Simulation summary

[DFT (r2SCAN)] TlFeS2 in C2/m: cell volume per atom = 24.5 Å³/atom; vs lab value: volume 23.69 Å³/atom (diffraction)